Calculated properties

Task: estimate the r²SCAN result for BaGa4Se7 (Pc).
Answer: lattice parameter a 7.696 Å, b lattice parameter 6.585 Å and c-axis lattice parameter 14.86 Å
As measured, it has a = 7.625, b = 6.511, c = 14.702 Å (X-ray diffraction, on the paper's own axes).

Task: estimate the PBE+D3(BJ) result for ordered Hf0.5Zr0.5Se2 (P-3m1).
Answer: lattice parameter a 3.726 Å and c-axis lattice parameter 12.10 Å

Q: What does GGA-PBEsol give for HfTiGeSi3 (C2)?
A: The lattice parameter a is 4.942 Å, the b lattice parameter is 8.461 Å, the c-axis lattice parameter is 5.018 Å, the mass density is 6.970 g cm⁻³, the average nearest-neighbor distance ⟨d_NN⟩ is 2.593 Å and the angle between the a and c axes of the conventional cell is 119.5 degrees.

Q: What does GGA-PBEsol give for Mo2CuNiAl8 (P4/mmm)?
A: The lattice parameter a is 6.104 Å and the c-axis lattice parameter is 5.519 Å.

Task: estimate the PBE+D3(BJ) result for Br substituting for S (site 2 of 6) in TaMo3S6Se2 (Pm) (1 in 12).
Answer: lattice parameter a 5.587 Å, b lattice parameter 3.223 Å, c-axis lattice parameter 12.33 Å, average nearest-neighbor distance at the 3-coordinate dopant site 2.605 Å and change in cell volume per atom 1.477 %

Task: estimate the r²SCAN result for Ti4PtNi3Si4 (Pm).
Answer: lattice parameter a 6.189 Å, b lattice parameter 3.677 Å and c-axis lattice parameter 7.077 Å

Q: What does GGA-PBE give for Ti3AlC2 (P6_3/mmc)?
A: The lattice parameter a is 3.080 Å and the c-axis lattice parameter is 18.66 Å.
When it is measured, a = 3.075, c = 18.578 Å (312 MAX phase).

Task: estimate the GGA-PBEsol result for Al4HfZrC5 (R3m).
Answer: lattice parameter a 3.321 Å and c-axis lattice parameter 40.75 Å

Q: What does GGA-PBEsol give for C substituting for N in BN (Cmc21) (under +1.6% of biaxial strain in the (11-20) plane, 1 in 16)?
A: The lattice parameter a is 2.539 Å, the b lattice parameter is 4.474 Å, the c-axis lattice parameter is 4.273 Å, the average nearest-neighbor distance at the 4-coordinate dopant site is 1.590 Å and the change in cell volume per atom is 0.171 %.

Task: estimate the PBE+D3(BJ) result for Bi3SbTe6 (Cm).
Answer: lattice parameter a 7.549 Å, b lattice parameter 4.358 Å and c-axis lattice parameter 20.26 Å

Q: What does GGA-PBEsol give for tin replacing tantalum (site 1 of 2) in LiAgTa2O6 (R3) (1 in 8)?
A: The lattice parameter a is 5.342 Å, the c-axis lattice parameter is 13.88 Å, the average nearest-neighbor distance at the 6-coordinate dopant site is 2.060 Å and the change in cell volume per atom is 0.175 %.

Task: estimate the PBE+D3(BJ) result for nitrogen replacing sulfur in NbSTe (P-6m2) (1 in 8).
Answer: lattice parameter a 3.369 Å, c-axis lattice parameter 12.96 Å, average nearest-neighbor distance at the 3-coordinate dopant site 2.040 Å and change in cell volume per atom -1.163 %

Q: What does GGA-PBEsol give for InGaTe2 (R-3m)?
A: The lattice parameter a is 4.218 Å, the c-axis lattice parameter is 20.88 Å, the mass density is 6.809 g cm⁻³, the average nearest-neighbor distance ⟨d_NN⟩ is 2.969 Å and the shortest interatomic contact is 2.944 Å.

Q: What does GGA-PBE give for indium replacing bismuth in Sr4Bi3 (I-43d) (16.7% In)?
A: The lattice parameter a is 10.25 Å, the average nearest-neighbor distance at the 8-coordinate dopant site is 3.667 Å and the change in cell volume per atom is 0.934 %.

Task: estimate the GGA-PBEsol result for hafnium replacing titanium (site 2 of 3) in ordered TiPtGe0.75Si0.25 (Amm2) (1 in 8).
Answer: lattice parameter a 4.190 Å, b lattice parameter 8.384 Å, c-axis lattice parameter 11.86 Å, average nearest-neighbor distance at the 4-coordinate dopant site 2.605 Å and change in cell volume per atom 1.337 %

Task: estimate the GGA-PBEsol result for Ti substituting for In (site 4 of 4) in In2AlSb3 (Cm) (12.5% Ti).
Answer: lattice parameter a 14.90 Å, b lattice parameter 4.499 Å, c-axis lattice parameter 12.81 Å, average nearest-neighbor distance at the 4-coordinate dopant site 2.710 Å and change in cell volume per atom -1.091 %

Task: estimate the PBE+D3(BJ) result for ordered Al0.25Ga0.75Se (P3m1).
Answer: lattice parameter a 3.765 Å, c-axis lattice parameter 16.14 Å, mass density 4.625 g cm⁻³, average nearest-neighbor distance ⟨d_NN⟩ 2.468 Å and average bond length from Al to its 4 closest atoms 2.468 Å

Task: estimate the rVV10 result for ordered W0.5Mo0.5S1.75Te0.25 (Cm).
Answer: lattice parameter a 26.31 Å, b lattice parameter 3.258 Å and c-axis lattice parameter 5.623 Å

Task: estimate the GGA-PBE result for ordered Ta0.5Nb0.5N (Pm).
Answer: lattice parameter a 5.912 Å, b lattice parameter 2.891 Å and c-axis lattice parameter 7.822 Å

Task: estimate the GGA-PBE result for PdNi4 (C2/m).
Answer: lattice parameter a 4.477 Å, b lattice parameter 2.587 Å, c-axis lattice parameter 10.44 Å, mass density 9.473 g cm⁻³, average nearest-neighbor distance ⟨d_NN⟩ 2.493 Å and average bond length from Pd to its 12 closest atoms 2.624 Å

Task: estimate the r²SCAN result for ruthenium replacing cobalt in CoSb3 skutterudite (25% Ru).
Answer: lattice parameter a 9.122 Å, average nearest-neighbor distance at the 6-coordinate dopant site 2.604 Å and change in cell volume per atom 2.340 %

Q: What does GGA-PBEsol give for tin replacing titanium in corundum-type Ti2O3 (R-3c) (6.25% Sn)?
A: The lattice parameter a is 5.112 Å, the c-axis lattice parameter is 13.85 Å, the average nearest-neighbor distance at the 6-coordinate dopant site is 2.294 Å and the change in cell volume per atom is 2.419 %.

Task: estimate the GGA-PBEsol result for molybdenum replacing tungsten in HfWO5 (Pmma) (1 in 4).
Answer: lattice parameter a 7.358 Å, b lattice parameter 3.821 Å, c-axis lattice parameter 6.201 Å, average nearest-neighbor distance at the 6-coordinate dopant site 1.899 Å and change in cell volume per atom -0.278 %

Q: What does GGA-PBEsol give for selenium replacing iodine (site 1 of 2) in TlPbI3 (Cmcm) (8.33% Se)?
A: The lattice parameter a is 4.493 Å, the c-axis lattice parameter is 11.44 Å, the average nearest-neighbor distance at the 4-coordinate dopant site is 2.931 Å and the change in cell volume per atom is -3.354 %.

Task: estimate the GGA-PBE result for oxygen replacing nitrogen in Ge3N4 (I-43d) (1 in 16).
Answer: lattice parameter a 6.941 Å, average nearest-neighbor distance at the 3-coordinate dopant site 1.955 Å and change in cell volume per atom 1.909 %

Task: estimate the GGA-PBE result for TiWAl6 (P4/mmm).
Answer: lattice parameter a 3.818 Å and c-axis lattice parameter 8.458 Å

Q: What does GGA-PBE give for chlorine replacing tellurium in a sheet of WSeTe (1 in 12)?
A: The lattice parameter a is 3.424 Å, the thickness excluding van der Waals radii is 3.592 Å, the average nearest-neighbor distance at the 3-coordinate dopant site is 2.486 Å and the ΔA_atom/A_atom is -0.753 %.

Q: What does GGA-PBE give for Co2CSe (Pmn2_1)?
A: The lattice parameter a is 2.770 Å, the b lattice parameter is 6.456 Å, the c-axis lattice parameter is 5.364 Å, the mass density is 7.229 g cm⁻³, the average nearest-neighbor distance ⟨d_NN⟩ is 1.998 Å and the shortest interatomic contact is 1.843 Å.

Task: estimate the GGA-PBE result for bismuth replacing manganese in K2MnTe2 (C2/c) (1 in 6).
Answer: lattice parameter a 10.34 Å, b lattice parameter 14.37 Å, c-axis lattice parameter 7.294 Å, average nearest-neighbor distance at the 4-coordinate dopant site 3.165 Å and change in cell volume per atom 3.650 %

Q: What does GGA-PBEsol give for In2GaPAs2 (Imm2)?
A: The lattice parameter a is 4.138 Å, the b lattice parameter is 4.157 Å, the c-axis lattice parameter is 17.68 Å, the mass density is 5.243 g cm⁻³, the average nearest-neighbor distance ⟨d_NN⟩ is 2.515 Å and the shortest interatomic contact is 2.423 Å.

Q: What does GGA-PBEsol give for arsenic replacing antimony (5-fold site) in ThSb2 (Cmme) (under +1.5% of biaxial strain in the (110) plane, 1 in 16)?
A: The lattice parameter a is 6.097 Å, the b lattice parameter is 6.267 Å, the c-axis lattice parameter is 9.134 Å, the average nearest-neighbor distance at the 5-coordinate dopant site is 3.122 Å and the change in cell volume per atom is -0.636 %.

Q: What does r²SCAN give for Ba3Ti2O7 (Fmm2)?
A: The lattice parameter a is 5.688 Å, the b lattice parameter is 21.28 Å and the c-axis lattice parameter is 5.698 Å.